[rev-vdW-DF2] orthorhombic perovskite PbSrO3: average volume per atom = 15 Å³ per atom [measured: volume = 14.54 Å³/atom (diffraction)]
[PBE0] pyrochlore Y2Ti2O7 (space group Fd-3m) (remark: the highest of several): zone-center LO phonon frequency = 749 cm-1